Simulation summary

formula & symmetry & case & method & result & observed \\
\hline
HfVGe & I4/mmm, No. 139 & element: Ge & r²SCAN, harmonic & lowest optical phonon at Γ (negative if imaginary) by r2SCAN 103 cm⁻¹; highest phonon at Γ without the LO shift by r2SCAN 294 cm⁻¹; lowest phonon among the waves that double the cell (negative if imaginary) by r2SCAN 47 cm⁻¹; most imaginary phonon (negative, or 0 if there is none) by r2SCAN 0 cm⁻¹; top of the phonon spectrum by r2SCAN 306 cm⁻¹; mean phonon frequency by r2SCAN 192 cm⁻¹ & - \\
LaSbTe4 & P4mm, No. 99 & - & r²SCAN+D4, harmonic & lowest optical phonon at Γ (negative if imaginary) by r2SCAN 22 cm⁻¹; highest phonon at Γ without the LO shift by r2SCAN 173 cm⁻¹; lowest phonon among the waves that double the cell (negative if imaginary) by r2SCAN -77 cm⁻¹; frequency of the most imaginary phonon by r2SCAN with dispersion forces (negative, or 0 if there is none) -77 cm⁻¹; top of the phonon spectrum by r2SCAN 174 cm⁻¹ & - \\
MgPd2Cu & Fm-3m, No. 225 & element: Cu & r²SCAN, harmonic & lowest optical phonon at Γ (negative if imaginary) by r2SCAN 144 cm⁻¹; highest phonon at Γ without the LO shift by r2SCAN 287 cm⁻¹; lowest phonon among the waves that double the cell (negative if imaginary) by r2SCAN 60 cm⁻¹; most imaginary phonon (negative, or 0 if there is none) by r2SCAN 0 cm⁻¹; top of the phonon spectrum by r2SCAN 294 cm⁻¹; mean phonon frequency by r2SCAN 169 cm⁻¹ & - \\
AgCdI3 & Cc, No. 9 & element: Ag & r²SCAN, harmonic & lowest optical phonon at Γ (negative if imaginary) by r2SCAN 21 cm⁻¹; highest phonon at Γ without the LO shift by r2SCAN 162 cm⁻¹; lowest phonon among the waves that double the cell (negative if imaginary) by r2SCAN 17 cm⁻¹; most imaginary phonon (negative, or 0 if there is none) by r2SCAN 0 cm⁻¹; top of the phonon spectrum by r2SCAN 172 cm⁻¹; mean phonon frequency by r2SCAN 76 cm⁻¹ & - \\
ScZr2NbC4 & I4/mmm & - & r²SCAN, harmonic & lowest optical phonon at Γ (negative if imaginary) by r2SCAN 123 cm⁻¹; highest phonon at Γ without the LO shift by r2SCAN 637 cm⁻¹; lowest phonon among the waves that double the cell (negative if imaginary) by r2SCAN 67 cm⁻¹; most imaginary phonon (negative, or 0 if there is none) by r2SCAN 0 cm⁻¹; top of the phonon spectrum by r2SCAN 714 cm⁻¹; mean phonon frequency by r2SCAN 382 cm⁻¹ & - \\
LiB2O3F & R3, No. 146 & element: F & r²SCAN, harmonic & lowest optical phonon at Γ (negative if imaginary) by r2SCAN 102 cm⁻¹; highest phonon at Γ without the LO shift by r2SCAN 1300 cm⁻¹; lowest phonon among the waves that double the cell (negative if imaginary) by r2SCAN 30 cm⁻¹; most imaginary phonon (negative, or 0 if there is none) by r2SCAN 0 cm⁻¹; top of the phonon spectrum by r2SCAN 1458 cm⁻¹; mean phonon frequency by r2SCAN 620 cm⁻¹ & - \\
Ag2YBiS4 & R-3m & - & r²SCAN, harmonic & lowest optical phonon at Γ (negative if imaginary) by r2SCAN -6 cm⁻¹; highest phonon at Γ without the LO shift by r2SCAN 282 cm⁻¹; lowest phonon among the waves that double the cell (negative if imaginary) by r2SCAN 2 cm⁻¹; top of the phonon spectrum by r2SCAN 303 cm⁻¹ & - \\
B1 AlN & - & - & r²SCAN, harmonic & lowest optical phonon at Γ (negative if imaginary) by r2SCAN 466 cm⁻¹; highest phonon at Γ without the LO shift by r2SCAN 466 cm⁻¹; lowest phonon among the waves that double the cell (negative if imaginary) by r2SCAN 306 cm⁻¹; most imaginary phonon (negative, or 0 if there is none) by r2SCAN 0 cm⁻¹; top of the phonon spectrum by r2SCAN 905 cm⁻¹; mean phonon frequency by r2SCAN 500 cm⁻¹ & AlN (F-43m): highest zone-centre phonon 646 cm⁻¹ (film, infrared spectroscopic ellipsometry) \\